Calculated properties

compound; symmetry; case; method; remark; calculated energy band gap [eV]; measured
GeP; P3̄m1, #164; isolated sheet, 4-layer stack; HSE06+D3(BJ); -; 0.0; bulk GeP (C2/m): band gap 0.9 eV
(0001)-oriented Na₂Li₂PbSb₂ surface; R3̄m, #166; thickness t = 8.4 Å; HSE; -; 1.1; -
Cd3Zn2S2Se3; R3m; (11-20) surface, 4.1 Å film; r²SCAN; -; 2.6; -
ordered Cd₀.₇₅Hg₀.₂₅Se; Pmc2₁, #26; -; GGA-PBEsol; doubtful: the gap is so narrow that the bands may be crossed or inverted; 0.1; -
(001)-oriented BeAs₂ surface; P2₁/c, #14; thickness t = 11.0 Å; HSE; -; 0.7; -
GeBi₂Se₄; R3̄m, #166; isolated sheet, 2-layer stack; HSE12; -; 1.1; -
(010)-oriented Y₂CrMnO₆ surface; P2₁/c, #14; thickness t = 8.5 Å; HSEsol; not the ground state; 2.6; -
Mn₅Fe₂Ni₃; Cmmm, #65; -; PBEsol+DMFT; -; 0.0; -